We ran r²SCAN on W5NiIr4 [P4/m] and found that its cell volume per atom is 14.5 Å3/atom.

We ran HSE06 on ZnBeSiTe4 [I-4, tetragonal] and found that its cell volume per atom is 28.4 Å3/atom.

We ran r²SCAN on Li3Ti4O8 [P-4m2, tetragonal] and found that its cell volume per atom is 9.2 Å3/atom.

We ran r²SCAN on LuBr3 [R-3c] and found that its cell volume per atom is 31.9 Å3/atom.

When ScAlCTe [P41, tetragonal] is calculated with r²SCAN, the cell volume per atom is 21.1 Å3/atom.

We ran r²SCAN on Ge4SiO4Te2Se4 [I-4, tetragonal] and found that its cell volume per atom is 29.5 Å3/atom.

When La2Si2O7 [C2/m, monoclinic] is calculated with r²SCAN, the cell volume per atom is 14.7 Å3/atom. Experimentally, La2Si2O7 (P-1) has a volume of 13.17 Å³/atom (diffraction).

We ran r²SCAN on GeTe [Cmcm, orthorhombic] and found that its cell volume per atom is 28.8 Å3/atom. Experiment gives GeTe (Fm-3m) a volume of 27.16 Å³/atom (diffraction).

We ran r²SCAN+D4 on Sc3C2 [P-3m1, trigonal] and found that its cell volume per atom is 16.4 Å3/atom.

We ran r²SCAN+rVV10 on LiSb4Se4S4 [F-43m, cubic] and found that its cell volume per atom is 24.3 Å3/atom.

We ran r²SCAN+rVV10 on Na2CdSnS4 [Pmn21] and found that its cell volume per atom is 26.5 Å3/atom.

When InSn2Sb [R3m, rhombohedral] is calculated with r²SCAN, the cell volume per atom is 35.4 Å3/atom.

We ran rev-vdW-DF2 on dry ice (CO2) and found that its cell volume per atom is 14.7 Å3/atom. In experiments on it, the volume is 14.82 Å³/atom (150 K, diffraction).

When MgCd5Si6P12 [Pc, monoclinic] is calculated with HSEsol, the cell volume per atom is 20.8 Å3/atom.

When Ba2SiP4 [I-42d, tetragonal] is calculated with r²SCAN+rVV10, the cell volume per atom is 25.8 Å3/atom.

When LaNiO3 [R-3c] is calculated with r²SCAN, the cell volume per atom is 11.3 Å3/atom. When LaNiO3 (R-3c) is measured, the volume is 11.25 Å³/atom (diffraction).

We ran r²SCAN on YTaRu2Os2Sn2 [P-4m2] and found that its cell volume per atom is 16.9 Å3/atom.

We ran r²SCAN on YCoTe [F-43m, cubic] and found that its cell volume per atom is 20.5 Å3/atom.

We ran r²SCAN on Si3Te5S [P21/c, monoclinic] and found that its cell volume per atom is 32.9 Å3/atom.

We ran HSE06 on Mg2BeP2 [P63/mmc] and found that its cell volume per atom is 19.1 Å3/atom.

We ran r²SCAN on LiNbTcN3 [P63mc, hexagonal] and found that its cell volume per atom is 9.9 Å3/atom.

When MgSb2 [I4122, tetragonal] is calculated with r²SCAN+rVV10, the cell volume per atom is 30.7 Å3/atom.

When ZnAl3As3Se [Pmn21, orthorhombic] is calculated with HSEsol, the cell volume per atom is 22.5 Å3/atom.

When Ta10Sb5As2Te [Pm] is calculated with rev-vdW-DF2, the cell volume per atom is 20.2 Å3/atom.